First-principles data

| Crystal | Symmetry | Case | Method | Remark | Result | experiment |
|---|---|---|---|---|---|---|
| FeHfBC | P4/nmm | (001)-plane biaxial strain: +4.5%, cell clamped out of plane | GGA-PBEsol | not the ground state | net magnetic moment 0.30 μB/atom | - |
| Rh2ZnPdBi8 | Cmmm | - | r2SCAN meta-GGA | - | density of states within about 0.4 eV of the Fermi level 0.397 states/eV per atom; energy relative to the I4/mmm order 4.617 meV/atom | - |
| Y2Ge2O7 | C2/c | - | r2SCAN meta-GGA | - | formation energy -2.88 eV/atom | - |
| Ga2CdTe4 | P-42m | - | r2SCAN meta-GGA | - | volume 32.8 Å³/atom | Ga2CdTe4 (I-4): volume 31.32 Å³/atom (diffraction) |
| K3AsP2 | C2/c | - | WC | doubtful: it includes the strain energy of another functional's geometry | formation energy -0.29 eV/atom | - |
| Ni5Cu4Sn2Sb | P3m1 | - | r2SCAN meta-GGA | - | density of states within about 0.4 eV of the Fermi level 0.535 states/eV per atom | - |
| AgFr2F6 | Fm-3m | - | mBEEF | doubtful: it includes the strain energy of another functional's geometry | formation energy -1.98 eV/atom | - |
| SnTe | - | 2D form | GGA-PBEsol | - | ionization energy 3.99 eV | - |
| NiMo4Ru | P3m1 | 10 GPa | SOGGA | - | density of states within about 0.2 eV of the Fermi level 0.917 states/eV per atom | - |
| AlPdLu | Pnma | - | HSE06 hybrid DFT | - | volume 19.1 Å³/atom | - |
| SnNBr | R-3m | - | rev-vdW-DF2 | doubtful: the cell is unstable against strain in DFT | elastic constant C11 92.31 GPa; elastic constant C12 91.93 GPa; elastic constant C13 16.13 GPa; elastic constant C33 49.00 GPa; elastic constant C44 5.22 GPa | - |
| Eu2Au4AgSn3 | P-4m2 | - | HSE06 hybrid DFT | - | calculated band gap 0.00 eV | - |
| Ga5NPAs3 | Imm2 | - | MACE-MPA-0 (machine-learned potential) | - | volume 20.3 Å³/atom | - |
| RuMo4Ti5 | P4/mmm | - | MACE-MPA-0 (machine-learned potential) | - | formation energy -0.19 eV/atom | - |
| Ba3Ga2Ge2 | Immm | +1.2% biaxial strain in the (001) plane | GGA-PBEsol | - | density of states within about 0.2 eV of the Fermi level 0.419 states/eV per atom; energy relative to the unstrained cell 1.935 meV/atom; mean in-plane stress, positive in tension 0.874 GPa | - |
| Ti3Nb2ZrGe2Si | Amm2 | (010) biaxial strain, ε = -2.4% | vdW-DF-cx | - | density of states within about 0.2 eV of the Fermi level 0.376 states/eV per atom | - |
| CoMn3 | P63/mmc | 2 GPa | r2SCAN meta-GGA | - | lattice constant a 4.908 Å; lattice constant c 3.897 Å; density 9.139 g/cm³; mean distance to the nearest neighbour 2.398 Å; mean distance from the Co site to its 12 nearest neighbours 2.443 Å | - |
| Ir2SrO6 | P-31m | +2.25% uniaxial deformation along [0001], cell otherwise fixed | MACE-MPA-0 (machine-learned potential) | - | energy relative to the unstrained cell 1.806 meV/atom; uniaxial stress, positive in tension 1.738 GPa | - |
| SnInW6 | Pm-3 | - | GGA-PBEsol | - | volume 16.5 Å³/atom | - |
| B11 TiAu | P4/nmm | -3% biaxial strain in the (110) plane | AM05 | - | volume 15.7 Å³/atom | unstrained TiAu (Pm-3m): volume 17.23 Å³/atom (diffraction) |
| SrAl2HfO6 | R32 | - | r2SCAN meta-GGA | - | density 6.803 g/cm³; mean distance to the nearest neighbour 1.953 Å; lattice constant a 5.250 Å; lattice constant c 12.76 Å; mean distance from the Hf site to its 3 nearest neighbours 2.045 Å | - |
| C16H11ClO | P1 | +2.25% uniaxial deformation along [010], cell otherwise fixed | HSE06+D3(BJ) | - | calculated band gap 3.10 eV | - |
| hexagonal-diamond Ge | P63/mmc | - | MS-PBEl | - | volume 23.2 Å³/atom | Ge (Fd-3m): volume 22.63 Å³/atom (298 K, diffraction) |
| C11H15CuCl2N2O2 | P1 | cell parameters taken from C11H15AuCl2N2O2 | PBEsol0 | - | calculated band gap 2.19 eV | - |